Formula & Symmetry & Functional & Remark & Result & experiment \\
\hline
hexagonal Ti-Cu-Pd-Ga compound Ti2CuPdGa2 & P-6m2 & DFT (r2SCAN) & - & E_form -0.50 eV/atom & - \\
cubic lithium niobium fluoride LiNbF6 & Fm-3m & SevenNet-l3i5+D3(BJ) (machine-learned potential) & - & lowest zone-center optical phonon frequency (negative if imaginary) -32.39 cm⁻¹ & - \\
rock-salt GaAs & - & GFN1-xTB (tight binding) & without LO-TO splitting & highest phonon wavenumber at q = 0 (without LO–TO splitting) 106 cm⁻¹ & GaAs (F-43m): highest zone-centre phonon = 268.2 cm⁻¹ (far-infrared ellipsometry) \\
orthorhombic Zn3Fe3RuOs2Ta3 & Imm2 & PET-OMat-S (machine-learned potential) & - & E_form -0.13 eV/atom & - \\